Calculated properties

formula; space group; system; theory; remark; result; expt.
(10-10)-oriented InZrSc surface; P6_3/mmc, #194; film thickness 17.3 Å; PET-OMat-S (machine-learned potential); -; surface energy per unit area 1.27 J/m2; -
RbSn2Br5; Fmmm; Na substituting for Rb, 1 in 4; DD-RSH-CAM; -; "theoretical largest spacing between adjacent energy levels near the Fermi level 3.821 eV; theoretical HOMO-LUMO gap 3.821 eV"; undoped RbSn2Br5 (I4/mcm): band gap 3.08 eV (powder, diffuse reflectance)
MnP-type iron monoarsenide; -; -; BEEF-vdW; not the ground state; magnetic moment 0.25 μB/atom; -
Al5Ag7Y; C2, #5; neutral V_Ag defect (next to 5 Ag, 5 Al and 2 Y), 26-atom cell, chemical potentials of the pure elements; DFT-PBEsol; -; E_form 1.09 eV; -
(110)-oriented PdRu4Si5 surface; P4/mmm, #123; film thickness 6.2 Å; DFT-PBEsol; -; work function 4.96 eV; -
MgAgCuIn; F-43m; -; DFT-r2SCAN; -; ΔHf -0.10 eV/atom; -
CoAuAgSn2; P3m1; (11-20) surface, 6.5 Å film; DFT-HSE06; -; theoretical bandgap 0.00 eV; -
AlCrGa2O6; R3, #146; -; DFT-HSE06; -; maximum local spin moment 2.595 μ_B; -
Zn4Sc2YMg; R-3m, #166; La_Y defect, x_La = 25%; r2SCAN+D3(BJ)-ATM+SOC; -; density of states within about 0.4 eV of the Fermi energy 0.586 states/eV per atom; -
Al6Ag; I4/mmm, #139; -; MS-PBEl; -; density of states within about 0.4 eV of the Fermi energy 0.332 states/eV per atom; -
Ni3Pt5Ge7Si; Pm, #6; As_Ge defect (site 7 of 7), substitution level 1/21; optB88-vdW; doubtful: it includes the strain energy of another functional's geometry; ΔE_sub 0.28 eV; -
Ag3PdLa4; Pmm2, #25; neutral La_i defect, simulation box of 32 atoms; r2SCAN+SOC; -; density of states within about 0.4 eV of the Fermi energy 0.919 states/eV per atom; -